DFT results

Crystal, Symmetry, System, Method, Remark, Result, lab value
Ga1 Ge1 Ta1 Zn1, I4̄m2, -, r²SCAN, doubtful, c-axis Drude plasma frequency 3.153 eV, -
In2NAs, P3m1, -, r²SCAN, doubtful, c-axis Drude plasma frequency 1.595 eV, -
delafossite PdCoO₂, -, "+1.5% uniaxial strain along [0001], other dimensions held", PBEsol, doubtful: two programs disagree under PBEsol, c-axis Drude plasma frequency 0.442 eV; (ρλ)_c 993.0 10⁻¹⁶ Ω m², "unstrained PdCoO2 (R-3m): plasma energy 0.285 eV (single crystal, along c, 295 K, polarized reflectance)"
Cd2 In1 N1, R3̄m, -, r²SCAN, doubtful, c-axis Drude plasma frequency 3.678 eV; (ρλ)_c 20.57 10⁻¹⁶ Ω m², -
Al2Co, P4/mmm, -, PBEsol, -, c-axis Drude plasma frequency 4.589 eV; ⟨ρλ⟩ (orientational average) 9.901 10⁻¹⁶ Ω m²; in-plane ρ0 × λ (⊥ c) 8.169 10⁻¹⁶ Ω m²; (ρλ)_c 17.19 10⁻¹⁶ Ω m²; Poisson's ratio (Voigt–Reuss–Hill average) 0.250; polycrystalline P-wave velocity 7.439 km/s, -
ordered ScTe₀.₅S₀.₅, R3̄m, on the lattice of Y2TeS, PBEsol, doubtful, c-axis Drude plasma frequency 0.740 eV; (ρλ)_c 280.1 10⁻¹⁶ Ω m², -
Au2 Ti1 Zn1, P4/mmm, on the lattice of ScAu2Zn, PBEsol, doubtful, c-axis Drude plasma frequency 4.918 eV, -
Al1 Mo1 Ti4, P4/mmm, on the lattice of V4MoAl, PBEsol, doubtful, c-axis Drude plasma frequency 1.871 eV, -
Cu1 Pd1 Sr1 Zn1, R3m, -, r²SCAN, doubtful, c-axis Drude plasma frequency 2.991 eV; (ρλ)_c 31.45 10⁻¹⁶ Ω m², -
BaZnSi3, I4mm, -, r²SCAN, doubtful, c-axis Drude plasma frequency 2.307 eV; (ρλ)_c 52.73 10⁻¹⁶ Ω m², -
Ru5 W1, P6̄2m, -, r²SCAN, doubtful, c-axis Drude plasma frequency 4.956 eV, -
Zn2ScPd3, P4/mmm, -, PBEsol, doubtful, c-axis Drude plasma frequency 2.903 eV; (ρλ)_c 35.23 10⁻¹⁶ Ω m², -
Ag2 Sr1 Zn2 Zr1, P3̄m1, -, PBEsol, doubtful, c-axis Drude plasma frequency 2.012 eV; (ρλ)_c 45.50 10⁻¹⁶ Ω m², -
tantalum hemicarbide (Ta₂C), R3̄m, on the lattice of Zr2C, r²SCAN, doubtful, c-axis Drude plasma frequency 2.367 eV; (ρλ)_c 20.91 10⁻¹⁶ Ω m², -
BaLaPd2As2, P-3m1, -, r²SCAN, doubtful, c-axis Drude plasma frequency 0.541 eV; (ρλ)_c 1058 10⁻¹⁶ Ω m², -
Al1 Ga1 Pd2 Sr1, I4̄m2, on the lattice of SrMgPd2Ga, r²SCAN, doubtful, c-axis Drude plasma frequency 3.863 eV; (ρλ)_c 25.92 10⁻¹⁶ Ω m², -